magnesium zinc sodium fluoride (MgZnNa<sub>2</sub>F<sub>6</sub>) (Fm-3m, No. 225) / vdW-DF3-opt1 (remark: without LO-TO splitting) / highest-frequency Γ mode without LO–TO splitting 571 1/cm
AuPS2 (Cm), +1.6% uniaxial strain along [001] / HSE06+D3 (remark: without LO-TO splitting) / highest-frequency Γ mode without LO–TO splitting 694 1/cm
half-Heusler TiPdSn (F-43m, No. 216) / PBEsol (remark: without LO-TO splitting) / highest-frequency Γ mode without LO–TO splitting 221 1/cm
LiMgPdSn-type MnCoNiAl / PET-OMat-S (machine-learned potential) (remark: without LO-TO splitting) / highest-frequency Γ mode without LO–TO splitting 323 1/cm
orthorhombic MgSiN<sub>2</sub> / r2SCAN+D3(BJ) (remark: without LO-TO splitting) / highest-frequency Γ mode without LO–TO splitting 978 1/cm [experiment: highest zone-centre phonon 1026 cm⁻¹ (wurtzite-derived orthorhombic, powder, Raman)]
hafnium aluminum carbide (HfAlC<sub>2</sub>) (P4/mmm, No. 123), +2.4% uniaxial strain along [001] / PBEsol (remark: without LO-TO splitting) / highest-frequency Γ mode without LO–TO splitting 602 1/cm
Gd2In2Se5S (Cm) / r2SCAN+D3(BJ) (remark: without LO-TO splitting) / highest-frequency Γ mode without LO–TO splitting 280 1/cm
Ge4Si3C (Pm) / PET-OMat-S (machine-learned potential) (remark: without LO-TO splitting) / highest-frequency Γ mode without LO–TO splitting 594 1/cm
GaSiCN (P3m1, No. 156) / r2SCAN (remark: without LO-TO splitting) / highest-frequency Γ mode without LO–TO splitting 797 1/cm
lanthanum yttrium sulfide (La<sub>3</sub>YS<sub>6</sub>) (P3m1, No. 156), -1% biaxial strain in the (11-20) plane / r2SCAN (remark: without LO-TO splitting) / highest-frequency Γ mode without LO–TO splitting 295 1/cm
CaPdAg<sub>4</sub> intermetallic (F-43m, No. 216), +1% biaxial strain in the (111) plane, other dimensions held / PBEsol (remark: without LO-TO splitting) / highest-frequency Γ mode without LO–TO splitting 258 1/cm
MgNb2O6 (P21/c) / PBEsol (remark: without LO-TO splitting) / highest-frequency Γ mode without LO–TO splitting 847 1/cm [experiment: MgNb2O6 (Pbcn): highest zone-centre phonon 906.8 cm⁻¹ (powder, doped, Raman)]
K2CdSiS3Te (Cm) / PET-MAD-S 1.6 (machine-learned potential) (remark: without LO-TO splitting) / highest-frequency Γ mode without LO–TO splitting 514 1/cm
L12 Pt<sub>3</sub>Ag, +0.8% biaxial strain in the (001) plane / SevenNet-l3i5 (machine-learned potential) (remark: without LO-TO splitting) / highest-frequency Γ mode without LO–TO splitting 173 1/cm
indium gallium arsenide (In<sub>2</sub>GaAs<sub>3</sub>) (P3m1, No. 156), on the lattice of In2GaP3 / PBEsol (remark: without LO-TO splitting) / highest-frequency Γ mode without LO–TO splitting 288 1/cm
ScIr2Ga4 (R-3m) / SevenNet-0 (machine-learned potential) (remark: without LO-TO splitting) / highest-frequency Γ mode without LO–TO splitting 226 1/cm